Calculated properties

[B3LYP] Cd4BeTe5 (I-4): average volume per atom = 33.8 Å^3/atom
[r2SCAN meta-GGA] CeCo9Ge4 (I4/mcm, no. 140): average volume per atom = 13.2 Å^3/atom
[r2SCAN+rVV10] ScHf2N3 (C2/m, no. 12): average volume per atom = 11.4 Å^3/atom
[r2SCAN meta-GGA] Cu3Au-type PaIr3: average volume per atom = 16.8 Å^3/atom [expt.: volume = 16.57 Å³/atom (diffraction)]
[r2SCAN+rVV10] NaLi2Bi (Fm-3m): average volume per atom = 20.8 Å^3/atom
[r2SCAN meta-GGA] SrHg3 (P6_3/mmc, no. 194): average volume per atom = 27.2 Å^3/atom
[r2SCAN+D4] SiNCl (Pca2_1, no. 29): average volume per atom = 17.5 Å^3/atom
[rev-vdW-DF2] AsTeSe2 (P1, no. 1): average volume per atom = 29.8 Å^3/atom
[r2SCAN+rVV10] Nb2CuSi2 (C2/m, no. 12): average volume per atom = 14.4 Å^3/atom
[r2SCAN meta-GGA] YHf2B6 (P6/mmm, no. 191): average volume per atom = 10.6 Å^3/atom
[HSE06 hybrid DFT] orthorhombic lanthanum dititanate (Cmc2_1, no. 36): average volume per atom = 12.6 Å^3/atom [expt.: La2Ti2O7 (P21): volume = 12.65 Å³/atom (diffraction)]
[r2SCAN+U] Rb2VO3 (Cmce, no. 64): average volume per atom = 19.5 Å^3/atom
[r2SCAN meta-GGA] TiVSnC (P-3m1, no. 164): average volume per atom = 14.2 Å^3/atom
[HSE06 hybrid DFT] Na5YO4 (Immm, no. 71): average volume per atom = 14.3 Å^3/atom
[HSE06 hybrid DFT] ZnSnGeAsP (P1): average volume per atom = 22.0 Å^3/atom
[r2SCAN+rVV10] Zn2GeTe4 (I-42m): average volume per atom = 30.2 Å^3/atom